First-principles data

half-Heusler ZrRhSb; r2SCAN; static dielectric constant 21.7
tetragonal CaAlAs (space group I4/mmm, no. 139); PBEsol; formation energy -0.65 eV/atom
rhombohedral CdB₂SiO₆ (space group R-3, no. 148); PBEsol; elastic constant C13 99.35 GPa; elastic constant C33 190.3 GPa; elastic constant C44 48.04 GPa; ν (Hill average) 0.297; polycrystalline longitudinal sound velocity 7.701 km s⁻¹; vt (polycrystal) 4.137 km s⁻¹
cubic Sr₂AuP (space group Fm-3m, no. 225); BLYP; average volume per atom 28.2 Å³ per atom
chalcopyrite CuGaTe₂, uniaxial [001] strain of +0.75%; r2SCAN; average volume per atom 27.4 Å³ per atom
tetragonal Ti₂Au₂CuZnAl₂ (space group P-4m2, no. 115), with the lattice vectors of Sc₂Au₂CuZnAl₂; LDA; electronic density of states near the Fermi level (within about 0.2 eV) 0.757 states/eV per atom
4H-ZnS (space group P6₃mc, no. 186), uniaxial [0001] strain of +0.8%; HSE06; computed minimum direct band gap 3.394 eV [experiment: unstrained ZnS (4H, P63mc): band gap = 3.85 eV]
cubic NaAu₃TiS₄ (space group P-43m, no. 215); LDA (remark: doubtful: the gap is so narrow that the bands may be crossed or inverted); computed E_gap 0.12 eV
tetragonal Ag₅Al (space group P4/mmm, no. 123), uniaxial [100] strain of +0.75%; HSE06; electronic density of states near the Fermi level (within about 0.2 eV) 0.245 states/eV per atom; strain-induced change in total energy 0.345 meV atom⁻¹; uniaxial stress σ (positive in tension) 0.881 GPa
MgAg2SiTe4 (space group I-42m), -2% biaxial strain in the (100) plane; MACE-MPA-0 (machine-learned potential); average volume per atom 31.9 Å³ per atom
δ′-Ti2N (space group I41/amd); LDA (remark: doubtful: it includes the strain energy of another functional's geometry); formation energy -1.61 eV/atom [experiment: Ti2N (P42/mnm): formation enthalpy = -397.4 kJ/mol (handbook value quoted as experimental)]
trigonal BaGe₂ (space group P-3m1, no. 164); HSE06; average volume per atom 27.8 Å³ per atom [experiment: BaGe2 (I41/amd): volume = 27.93 Å³/atom (diffraction)]
rhombohedral Be₃MgSeTe₃ (space group R3m, no. 160), uniaxial [0001] strain of -2.4%; PET-OMat-S (machine-learned potential); strain-induced change in total energy 4.831 meV atom⁻¹; uniaxial stress σ (positive in tension) -2.648 GPa
trigonal PtTiNb₂S₈ (space group P3m1, no. 156); r2SCAN+D3(BJ) (remark: without LO-TO splitting); top zone-centre optical mode 401 cm-1
L10 VPt, uniaxial [001] strain of +1%; r2SCAN-L; average volume per atom 14.3 Å³ per atom [experiment: unstrained VPt (P4/mmm): volume = 14.08 Å³/atom (diffraction)]
trigonal Al₃Ga₃P₄As₂ (space group P3m1, no. 156); PBEsol; average electron effective mass 0.35 m₀
monoclinic MgGaScSe₂Te₂ (space group C2, no. 5); vdW-DF; computed minimum direct band gap 1.124 eV
cubic BeHg₃S₄ (space group P-43m, no. 215); PET-OMAD-S (machine-learned potential); isotropic shear modulus μ (Hill approximation) 21.77 GPa; Young's modulus E in the Hill approximation 58.82 GPa; maximum phonon frequency at Γ (simulation cell) 480.5 cm-1; ΔE_mix vs. F-43m BeS and F-43m HgS 36.41 meV atom⁻¹; ν (Hill average) 0.351; polycrystalline longitudinal sound velocity 3.678 km s⁻¹
trigonal Ga₄P₂AsSb (space group P3m1, no. 156); GFN1-xTB (tight binding); average volume per atom 24.4 Å³ per atom
rhombohedral KNa₂LaI₆ (space group R3, no. 146), +1.5% equibiaxial strain in (0001), other strain components zero; r2SCAN; static dielectric constant 6.8
Cu2InAlO4 (space group P2/m); vdW-DF-C09; average electron effective mass 0.52 m₀
NaTlI2 (space group R3m); PBEsol (remark: without LO-TO splitting); top zone-centre optical mode 126 cm-1
AgNiIn2Bi2 (space group F222); PET-OMat-S (machine-learned potential) (remark: without LO-TO splitting); top zone-centre optical mode 141 cm-1
monoclinic BiSbTe₃ (space group Cm, no. 8); r2SCAN+D3(BJ); mass per unit volume 6.913 g/cm³; average distance from each atom to its closest neighbor 3.035 angstrom; a-axis length 21.39 angstrom; b-axis length 4.317 angstrom; length of lattice vector c 7.476 angstrom; conventional unit cell angle β 96.68 °